Simulation summary

NaCl-type sodium bromide by PBE+D3(BJ) → average volume per atom 26 Å3/atom [observed: volume 26.64 Å³/atom (diffraction)]
orthorhombic tridymite (silica) (C222<sub>1</sub>, No. 20), -2.4% (100) biaxial strain by non-SCC DFTB (tight binding) → average volume per atom 13 Å3/atom [observed: unstrained SiO2 (C2221): volume 15.08 Å³/atom (diffraction)]
vanadium dioxide(R), under 10 GPa pressure by r2SCAN → average volume per atom 9 Å3/atom [observed: VO2 (P42/mnm) at ambient pressure: volume 9.77 Å³/atom (diffraction)]
NaMgF3 (Cmcm) by PBEsol → average volume per atom 11 Å3/atom [observed: NaMgF3 (Pnma): volume 11.27 Å³/atom (275 K, diffraction)]